compound & symmetry & case & functional & result & measured \\
\hline
ZnSr$_{2}$N$_{2}$ & I4/mmm & biaxially strained by +1% in the (001) plane & DFT (PBEsol) & volume 19 Å³/atom & unstrained ZnSr2N2 (I4/mmm): volume 19.24 Å³/atom (diffraction) \\
bct indium metal & - & - & DFT (PBE) & elastic constant C44 10.46 GPa & C44 6.51 GPa (single crystal, 300 K) \\